Simulation summary

Ho2NiRuO6 (P21/c) was studied in PBE+U, where its unit-cell parameter a equals 5.270 Å, its b equals 5.714 Å, its c equals 9.238 Å and its β (conventional cell) equals 124.8 deg.
Within PBE+U, CaNiB3O7 (Cmme) is found to have a unit-cell parameter a of 8.039 Å, a b of 11.78 Å and a c of 4.501 Å.
Hf2KLaO6 (No. 38) (started as Amm2) was studied in DFT (PBE), where its unit-cell parameter a equals 8.299 Å, its b equals 5.811 Å, its c equals 5.848 Å, its crystal density equals 7.430 g/cc, its mean NN distance equals 2.192 Å and its minimum pair distance r_min around Hf sites equals 2.049 Å.
NiSiV (No. 216) (+4.5% biaxial strain in the (111) plane) was studied in DFT (PBEsol), where its unit-cell parameter a equals 5.527 Å, its crystal density equals 5.438 g/cc, its mean NN distance equals 2.320 Å, its smallest first-neighbour distance of vanadium equals 2.320 Å, its largest V–ligand distance in the first coordination shell equals 2.418 Å and its strain perpendicular to the (111) plane equals -3.232 %.
Within DFT (PBEsol), O4TaY (No. 115) is found to have a unit-cell parameter a of 3.548 Å, a c of 5.339 Å, a crystal density of 8.251 g/cc, a mean NN distance of 2.091 Å, a smallest first-neighbour distance of oxygen of 2.014 Å and a largest O–ligand distance in the first coordination shell of 2.552 Å. Measurements on O4TaY (phase not stated) find a density of 7.5 g/cm³ (Nb-activated phosphor).
Within DFT (PBEsol), C5Si3Ta2 (No. 119) (+1.6% biaxial strain in the (001) plane) is found to have a unit-cell parameter a of 3.237 Å, a c of 22.99 Å, a crystal density of 6.979 g/cc, a mean NN distance of 1.955 Å, a smallest first-neighbour distance of tantalum of 2.067 Å and a largest Ta–ligand distance in the first coordination shell of 2.078 Å.
Within DFT (PBEsol), a 2D sheet of GeS4Sb2 is found to have a unit-cell parameter a of 3.806 Å, a mean NN distance of 2.634 Å, a vertical height h between the lowest and highest atoms of 9.820 Å, a smallest first-neighbour distance of antimony of 2.638 Å and a largest Sb–ligand distance in the first coordination shell of 2.860 Å.
Cu5Ni2 (No. 166) was studied in DFT-LDA, where its unit-cell parameter a equals 2.464 Å, its c equals 42.47 Å, its crystal density equals 9.709 g/cc, its mean NN distance equals 2.455 Å, its smallest first-neighbour distance of copper equals 2.453 Å and its largest Cu–ligand distance in the first coordination shell equals 2.499 Å.
CsFeS2 (No. 71) (+3% biaxial strain in the (001) plane) was studied in DFT (PBE), where its unit-cell parameter a equals 5.486 Å, its b equals 7.436 Å, its c equals 12.20 Å, its crystal density equals 3.375 g/cc, its mean NN distance equals 2.553 Å and its smallest first-neighbour distance of iron equals 2.224 Å. When CsFeS2 (Immm) is measured, a = 5.42, b = 7.13, c = 11.92 Å (diffraction, on the paper's own axes). When unstrained CsFeS2 (Immm) is measured, the density is 3.64 g/cm³ (X-ray density, X-ray diffraction).
Within DFT (PBEsol), 4H-CSi is found to have a unit-cell parameter a of 3.078 Å, a c of 10.07 Å, a crystal density of 3.223 g/cc, a mean NN distance of 1.884 Å, a smallest first-neighbour distance of silicon of 1.883 Å and a largest Si–ligand distance in the first coordination shell of 1.894 Å. In the lab, it shows a = 3.079, c = 10.073 Å (4H) and a density of 3.21 g/cm³ (4H).
Within DFT (PBE), AlAuCl6Cs2 (No. 31) (at 4 GPa) is found to have a unit-cell parameter a of 3.708 Å, a b of 9.338 Å, a c of 14.87 Å, a crystal density of 4.532 g/cc, a mean NN distance of 2.530 Å and an average distance from the Al site to its 6 nearest neighbors of 2.374 Å.
LiNbO3-type ZnSnO3 (R3c) (+1% uniaxial strain along [11-20]) was studied in DFT (PBEsol), where its unit-cell parameter a equals 5.286 Å, its c equals 13.98 Å, its crystal density equals 6.789 g/cc, its mean NN distance equals 2.011 Å, its smallest first-neighbour distance of tin equals 2.050 Å and its largest Sn–ligand distance in the first coordination shell equals 2.121 Å. Measurements on unstrained ZnSnO3 (R3c) find a = 5.262, c = 14.003 Å (powder).
CrO4SbSr (No. 62) was studied in PBE+U, where its unit-cell parameter a equals 7.201 Å, its b equals 6.376 Å and its c equals 10.45 Å.
AlLa2O6Ru (No. 87) was studied in DFT (PBE), where its unit-cell parameter a equals 5.489 Å, its c equals 7.882 Å, its crystal density equals 7.019 g/cc and its mean NN distance equals 2.037 Å.
Within DFT (PBEsol), Co3Mn3Sn2 (No. 115) (-0.8% biaxial strain in the (001) plane) is found to have a unit-cell parameter a of 3.695 Å, a c of 7.763 Å, a crystal density of 9.073 g/cc, a mean NN distance of 2.613 Å, a smallest first-neighbour distance of tin of 2.613 Å and a largest Sn–ligand distance in the first coordination shell of 2.712 Å.
Within rev-vdW-DF2, Al2B2N3P (No. 25) is found to have a unit-cell parameter a of 3.014 Å, a b of 6.225 Å, a c of 5.348 Å, a crystal density of 2.459 g/cc and a mean NN distance of 1.600 Å.